* K2MgBrClI2 [Immm]: PET-MAD-S 1.6+D3(BJ) (machine-learned potential) average volume per atom 32.8 Å3/atom
* rhombohedral perovskite BiAlO3, (11-20) in-plane biaxial strain of +0.8%: optB88-vdW average volume per atom 11.7 Å3/atom
* ZnSe: N12-SX average volume per atom 22.8 Å3/atom; vs observed: volume = 22.55 Å³/atom (diffraction)
* Pd2InF8 [C2/m], uniaxial strain ε = -0.5% along [010]: DFT-LDA average volume per atom 12.4 Å3/atom
* RhNi2AgAl4 [P4/mmm]: SCAN average volume per atom 13.0 Å3/atom
* MgZn4SeTe4 [Imm2]: r2SCAN meta-GGA average volume per atom 28.3 Å3/atom
* LaScIn2O6 [R-3], uniaxial strain ε = -1.6% along [11-20]: r2SCAN meta-GGA average volume per atom 15.0 Å3/atom
* ordered AlP0.5Sb0.5 [R3m], uniaxial strain ε = +0.75% along [0001]: r2SCAN meta-GGA average volume per atom 24.9 Å3/atom
* TaIr5 [Cmmm], (001) in-plane biaxial strain of +0.75%: SevenNet-0 (machine-learned potential) average volume per atom 15.1 Å3/atom
* KSnS3 [P-1]: WC average volume per atom 27.4 Å3/atom
* La2TaNb3Ru6 [I4mm]: HSE03 average volume per atom 18.0 Å3/atom
* RbSnH [P21/m]: HISS+SOC average volume per atom 30.7 Å3/atom
* AlNbO4 [Pnc2], +2.4% uniaxial strain along [100]: vdW-DF-cx average volume per atom 10.2 Å3/atom
* BaLaZn2Si2 [P-3m1], -2% biaxial strain in the (0001) plane: r2SCAN meta-GGA average volume per atom 23.9 Å3/atom
* Ba2CoGa [R3m]: DFT-LDA average volume per atom 31.7 Å3/atom
* ScSe [P63mc]: MS-PBEl average volume per atom 27.9 Å3/atom; vs observed: ScSe (Fm-3m): volume = 20.09 Å³/atom (diffraction)
* YAgSeS [P3m1], 1/1 SL: DFT (PBEsol) average volume per atom 23.5 Å3/atom
* ordered Sn0.375Si0.125Ge0.5 [Cm], uniaxial strain ε = -1.5% along [001]: HSE06 hybrid DFT average volume per atom 26.8 Å3/atom
* ZrSnSi2CGe3 [Cm]: PET-MAD-S 1.6 (machine-learned potential) average volume per atom 20.2 Å3/atom
* ordered In0.5Al0.5N [Pmc21]: r2SCAN-L average volume per atom 12.8 Å3/atom
* LiIn2SbTe2 [I-4m2], (110) in-plane biaxial strain of -1.5%: DFT (PBEsol) average volume per atom 32.6 Å3/atom
* LaSi3 [Pmmn]: r2SCAN+SOC average volume per atom 19.6 Å3/atom
* zinc-blende ScN: r2SCAN meta-GGA average volume per atom 14.5 Å3/atom; vs observed: ScN (Fm-3m): volume = 10.94 Å³/atom (diffraction)
* BeCdSe2 [Cm]: DFT (PBEsol) average volume per atom 21.8 Å3/atom
* Fe6AlGe [P4/mmm]: r2SCAN meta-GGA average volume per atom 12.2 Å3/atom
* Cu2P [Fm-3m]: PET-OMat-S (machine-learned potential) average volume per atom 13.7 Å3/atom
* TiSiC2 [P3m1]: r2SCAN meta-GGA average volume per atom 11.7 Å3/atom
* CdZn3Te4 [Pmm2]: PET-OMat-S+D3(BJ) (machine-learned potential) average volume per atom 29.7 Å3/atom
* RuCuNiAl3 [P3m1]: DFT-LDA average volume per atom 12.3 Å3/atom
* BSb [P42/mnm]: PET-OMat-S (machine-learned potential) average volume per atom 19.4 Å3/atom
* MnHgS2 [P3m1]: HSE06 hybrid DFT average volume per atom 24.3 Å3/atom
* SrCaMgAsBi [Cmc21]: DFT-LDA average volume per atom 28.5 Å3/atom